Simulation summary

## BeGaAlSe4 [I-4]
HSE06 results
calculated electronic band gap: 2.78 eV

## MoO3 [Cc, no. 9]
PBEsol results
calculated electronic band gap: 2.00 eV
expt.: MoO3 (orthorhombic layered, Pnma): band gap = 3.0 eV

## Ir2TiCa [P4/mmm, no. 123]
HSE06 results
calculated electronic band gap: 0.00 eV

## AlAuSe2 [R-3m, no. 166]
HSE06 results
calculated electronic band gap: 1.92 eV